Computed values

When OsRuAl4 in No. 26 is calculated with r²SCAN, the a is 4.155 Å, the unit-cell parameter b is 7.958 Å, the lattice constant c is 5.044 Å, the crystal density is 7.950 g/cm³, the mean nearest-neighbor separation is 2.570 Å and the average distance from Ru to its 10 nearest neighbors is 2.638 Å.
When Sr2TaN3 in No. 15 is calculated with HSE06, the a is 6.020 Å, the unit-cell parameter b is 11.27 Å, the lattice constant c is 12.59 Å, the crystal density is 6.197 g/cm³, the mean nearest-neighbor separation is 2.143 Å and the lattice angle β of the conventional cell is 92.15 deg. Experimentally, it has a = 6.005, b = 11.313, c = 12.603 Å (X-ray powder diffraction, on the paper's own axes).
We ran r²SCAN+D3(BJ) on Hf2TaSe3Te3 in P3m1 and found that its a is 3.754 Å and its lattice constant c is 19.61 Å.
When In substituting for Si in Mo4C3Si in Pmm2 (1 in 4) is calculated with r²SCAN, the a is 2.961 Å, the unit-cell parameter b is 6.071 Å, the lattice constant c is 5.243 Å, the ⟨d_NN⟩ (dopant site, 6-fold coordination) is 2.520 Å and the relative variation of the volume per atom is 2.157 %.
We ran r²SCAN on Al substituting for Ge in Hf3Ru4Ge in Pmmm (1 in 4) and found that its a is 3.213 Å, its unit-cell parameter b is 4.465 Å, its lattice constant c is 8.931 Å, its ⟨d_NN⟩ (dopant site, 14-fold coordination) is 2.893 Å and its relative variation of the volume per atom is -0.064 %.
We ran r²SCAN on Sb substituting for Pd in TaPd2 in Immm (1 in 18) and found that its a is 2.844 Å, its unit-cell parameter b is 3.936 Å, its lattice constant c is 8.451 Å, its ⟨d_NN⟩ (dopant site, 12-fold coordination) is 2.867 Å and its relative variation of the volume per atom is 1.502 %.
We ran r²SCAN on ScWCr4 in F-43m and found that its a is 6.883 Å.
When Ta_W (12-fold site) in TiW in No. 146 (substitution level 1/16) is calculated with r²SCAN, the a is 7.183 Å, the lattice constant c is 8.787 Å, the ⟨d_NN⟩ (dopant site, 12-fold coordination) is 2.867 Å and the relative variation of the volume per atom is 0.568 %.
When Zr2FeSi2 in C2/m is calculated with r²SCAN, the a is 9.867 Å, the unit-cell parameter b is 3.902 Å, the lattice constant c is 9.465 Å, the crystal density is 6.115 g/cm³, the mean nearest-neighbor separation is 2.460 Å and the lattice angle β of the conventional cell is 118.6 deg.
When Bi substituting for Si (site 3 of 5) in 15R-SiC in R3m (1 in 20) is calculated with r²SCAN, the a is 3.112 Å, the lattice constant c is 38.23 Å, the ⟨d_NN⟩ (dopant site, 4-fold coordination) is 2.160 Å and the relative variation of the volume per atom is 3.472 %.
When Ti2TaMn in P4/mmm is calculated with r²SCAN, the a is 2.987 Å and the lattice constant c is 6.876 Å.
When RbBe4As3 in No. 12 is calculated with PBEsol, the a is 6.577 Å, the unit-cell parameter b is 3.799 Å, the lattice constant c is 11.53 Å, the crystal density is 4.066 g/cm³, the mean nearest-neighbor separation is 2.369 Å and the average distance from As to its 4 nearest neighbors is 2.292 Å.
We ran PBEsol on Sn_Ga in Fe5Ga2Al in No. 139 (12.5% Sn substitution) (remark: doubtful: the cells may be in different spin or electronic states, so their differences needn't come from the stated change) and found that its a is 4.010 Å, its lattice constant c is 11.33 Å, its ⟨d_NN⟩ (dopant site, 14-fold coordination) is 2.672 Å and its relative variation of the volume per atom is -0.872 %.
When ordered GaAs0.8Sb0.2 in No. 82 is calculated with r²SCAN, the a is 9.104 Å, the lattice constant c is 5.760 Å, the crystal density is 5.357 g/cm³, the mean nearest-neighbor separation is 2.474 Å and the shortest interatomic distance is 2.456 Å.
We ran r²SCAN on Hf_Lu in La2YLuO6 in No. 14 (substitution level 1/4) and found that its a is 5.851 Å, its unit-cell parameter b is 6.040 Å, its lattice constant c is 10.22 Å, its ⟨d_NN⟩ (dopant site, 6-fold coordination) is 2.124 Å and its relative variation of the volume per atom is -0.713 %.
We ran r²SCAN+D3(BJ) on Te_As in Sb3AsSe6 in No. 11 (substitution level 1/4) and found that its a is 11.85 Å, its unit-cell parameter b is 3.981 Å, its lattice constant c is 12.47 Å, its ⟨d_NN⟩ (dopant site, 3-fold coordination) is 2.684 Å and its relative variation of the volume per atom is 1.522 %.
We ran r²SCAN on O_N (site 3 of 4) in Ti2W5C3N4 in No. 156 (8.33% O substitution) and found that its a is 2.893 Å, its lattice constant c is 19.78 Å, its ⟨d_NN⟩ (dopant site, 6-fold coordination) is 2.221 Å and its relative variation of the volume per atom is 0.177 %.
We ran r²SCAN on Au substituting for Co in CaCoSb2 in P4/nmm (1 in 8) and found that its a is 4.345 Å, its lattice constant c is 10.08 Å, its ⟨d_NN⟩ (dopant site, 4-fold coordination) is 2.743 Å and its relative variation of the volume per atom is 1.395 %.
When Nb2Ru in No. 139 is calculated with r²SCAN, the a is 3.202 Å and the lattice constant c is 9.681 Å.
When wurtzite aluminum monophosphide in No. 186 is calculated with r²SCAN, the a is 3.862 Å, the lattice constant c is 6.346 Å, the crystal density is 2.348 g/cm³, the mean nearest-neighbor separation is 2.367 Å and the shortest interatomic distance is 2.367 Å. When AlP (cubic, F-43m) is measured, the density is 2.4 g/cm³ (300 K).
When LaNbO4 in I41/a is calculated with r²SCAN, the a is 5.406 Å and the lattice constant c is 11.62 Å.
We ran HSE06 on Na3HS2O8 in No. 14 and found that its a is 8.705 Å, its unit-cell parameter b is 9.686 Å, its lattice constant c is 9.199 Å and its lattice angle β of the conventional cell is 108.6 deg. When Na3HS2O8 (P21/c) is measured, a = 8.648, b = 9.648, c = 9.143 Å (X-ray diffraction, on the paper's own axes).
We ran r²SCAN on Au_Zn (site 1 of 2) in MgZn2Te3 in No. 4 (substitution level 1/8) and found that its a is 6.174 Å, its unit-cell parameter b is 6.213 Å, its lattice constant c is 9.996 Å, its ⟨d_NN⟩ (dopant site, 4-fold coordination) is 2.734 Å and its relative variation of the volume per atom is 0.420 %.
When Ga_In (site 4 of 6) in In6NP3As2 in No. 8 (16.7% Ga substitution) is calculated with PBEsol, the a is 14.94 Å, the unit-cell parameter b is 4.206 Å, the lattice constant c is 9.740 Å, the ⟨d_NN⟩ (dopant site, 4-fold coordination) is 2.502 Å and the relative variation of the volume per atom is 0.529 %.